Simulation summary

formula, symmetry, system, method, remark, result, experiment
Sr₃SSe₂, "P3̄m1, No. 164", -, PBEsol, -, mean electron mass 0.38 m_e, -
ZrRuCoGa, "F4̄3m, No. 216", -, LDA, -, density of states within about 0.2 eV of the Fermi level 0.156 states/eV per atom; mean Fermi velocity 3.533 10⁵ m/s, -
BaAgSeF, "P4/nmm, No. 129", -, PET-OMAD-S+D3(BJ) (machine-learned potential), -, volume 21 Å³/atom, -
CaIn2PbBr6, R3, -1.5% uniaxial strain along [0001], PBEsol, -, "energy relative to the unstrained cell 0.209 meV/atom; uniaxial stress, positive in tension -0.125 GPa", -
PbSn₄S₅, "R3̄m, No. 166", -, r2SCAN, -, lowest optical phonon at the zone centre (negative if imaginary) -71.38 cm⁻¹, -
La₃FeNiAu₂, "Cm, No. 8", -, PET-OMat-S (machine-learned potential), not the ground state, transverse speed of sound in a polycrystal 1.411 km/s; elastic Debye temperature 163.1 K, -
CaAuSi₃, "I4mm, No. 107", lattice parameters set to CaCuSi₃ values, r2SCAN, -, "density of states within about 0.2 eV of the Fermi level 0.215 states/eV per atom; Drude plasma energy (mean over directions) 5.646 eV; Drude plasma energy (in the basal plane) 6.569 eV; resistivity times mean free path, ρλ (mean over directions) 16.55 10⁻¹⁶ Ω m²; resistivity times mean free path, ρλ (in the basal plane) 12.67 10⁻¹⁶ Ω m²", -
Sc₂O, "P6₃mc, No. 186", -, r2SCAN, -, "density of states within about 0.2 eV of the Fermi level 0.877 states/eV per atom; Drude plasma energy (mean over directions) 2.855 eV; Drude plasma energy (in the basal plane) 2.990 eV; Drude plasma energy (along c) 2.565 eV; resistivity times mean free path, ρλ (mean over directions) 13.96 10⁻¹⁶ Ω m²; resistivity times mean free path, ρλ (in the basal plane) 13.38 10⁻¹⁶ Ω m²", -
Zn₂Cu, "P4/nmm, No. 129", biaxially strained by -1.2% in the (001) plane, r2SCAN, -, volume 13 Å³/atom, -
HfZr₂Co₃Ni₃Ga₃, "Imm2, No. 44", -, PBEsol, -, volume 13 Å³/atom, -
IrIn₂, "P4/mmm, No. 123", -, LAK, -, volume 22 Å³/atom, -
Nb₄Si₃GeTe₄, "I4̄2m, No. 121", -, rVV10, -, density of states within about 0.4 eV of the Fermi level 0.501 states/eV per atom; shear modulus (Hill average) 29.19 GPa; Young's modulus (Hill average) 74.48 GPa; elastic constant C11 185.6 GPa; elastic constant C12 22.10 GPa; elastic constant C13 24.69 GPa, -
BiNbO₄ (bismuth niobate), "C2/c, No. 15", biaxially strained by -1% in the (001) plane, HSE06+BSE, -, refractive index at 589 nm with excitons 2.647, -
Sr₃InO, "Pm3̄m, No. 221", biaxially strained by +1% in the (001) plane, PBEsol, -, "resistivity times mean free path, ρλ (along c) 19.21 10⁻¹⁶ Ω m²; energy relative to the unstrained cell 0.457 meV/atom; mean in-plane stress, positive in tension 0.326 GPa", -
Ra₂SrHf₂O₇, "I4/mmm, No. 139", lattice parameters set to Ba₂SrHf₂O₇ values, r2SCAN, -, lowest optical phonon at the zone centre (negative if imaginary) 43.80 cm⁻¹, -
PdRh₂, "Immm, No. 71", -, PBEsol+DMFT, -, largest lasting moment of a d shell in the paramagnet 0.224 μB; largest instantaneous moment of a d shell 1.319 μB; mass enhancement of the quasiparticles 1.277, -
In₆SbPTe₄, "C2/m, No. 12", -, PBEsol, -, lowest optical phonon at the zone centre (negative if imaginary) 43.90 cm⁻¹, -
HfMoSe₃Te, "P3m1, No. 156", -, rVV10, without LO-TO splitting, top optical phonon 279 cm-1, -
Ca₃SnSe₄, "Pm3̄m, No. 221", -, BEEF-vdW, -, hole mass (harmonic mean over directions) 0.054 m_e; shear modulus (Hill average) 28.23 GPa; Young's modulus (Hill average) 69.82 GPa; highest zone-centre vibration of the computed cell 166.7 cm⁻¹; Poisson's ratio (Hill average) 0.236; longitudinal speed of sound in a polycrystal 4.437 km/s, -
Ga₃AlPAs₃, "Pmm2, No. 25", -, SevenNet-0 (machine-learned potential), -, volume 23 Å³/atom, -
Ir₅RhSi₄, "C2/m, No. 12", -, optB88-vdW, -, density of states within about 0.2 eV of the Fermi level 0.225 states/eV per atom, -
EuLaPt₂Zn₂, "P3̄m1, No. 164", -, HSE06, -, density of states within about 0.2 eV of the Fermi level 0.562 states/eV per atom; spin polarisation near the Fermi level 3.89 %; largest spin moment on one atom 6.996 μB, -
SrMgZn₂Ge₂, "P3̄m1, No. 164", biaxially strained by -2.4% in the (0001) plane, r2SCAN, -, lowest optical phonon at the zone centre (negative if imaginary) 58.21 cm⁻¹, -
cinnabar mercury telluride, -, shear strain of +3.6% between the [112̄0] and [0001] directions, optB88-vdW, -, lowest optical phonon at the zone centre (negative if imaginary) 22.47 cm⁻¹, -
InGa₂Al₃N₆, "P3m1, No. 156", -, DD-RSH-CAM, -, calculated smallest direct gap 3.060 eV, -
Al₃B₂As₅, "R3m, No. 160", -, r2SCAN, -, energy of formation -0.2 eV/atom, -
Ag₂ZnSnS₄ (silver zinc tin sulfide), "I4̄2m, No. 121", "biaxially strained by +1.5% in the (001) plane, cell otherwise fixed", HSE06, -, calculated band gap 1.3 eV, -
cubic Hf3N4, I-43d, +3% uniaxial strain along [110], HISS, -, calculated band gap 2.4 eV, unstrained Hf3N4 (I-43d): band gap = 2.05 eV (soft X-ray absorption and emission spectroscopy)
A15 Nb₃Si, -, uniaxial [110] strain of +1%, r2SCAN, -, density 7.660 g/cm³; mean distance to the nearest neighbour 2.623 Å; shortest distance from Si to its first shell of neighbours 2.848 Å; longest distance from Si to its first shell of neighbours 2.866 Å; mean transverse strain -0.309 %, unstrained Nb3Si (hexagonal): density = 7.8 g/cm³
A15 vanadium-gallium, "Pm3̄n, No. 223", -, r2SCAN, -, volume 13 Å³/atom, -
Cu2ZnBr4, P-42m, -, GFN1-xTB (tight binding), -, calculated band gap 2.7 eV, -
wurtzite gallium nitride, "P6₃mc, No. 186", "biaxially strained by +3% in the (101̄0) plane, cell otherwise fixed", GAM, doubtful, mean electronic relative permittivity 6.507; long-wavelength refractive index (mean over directions) 2.551, "unstrained GaN (hexagonal, P63mc): refractive index = 2.4; unstrained GaN (wurtzite, P63mc): electronic permittivity = 5.35 (high-frequency)"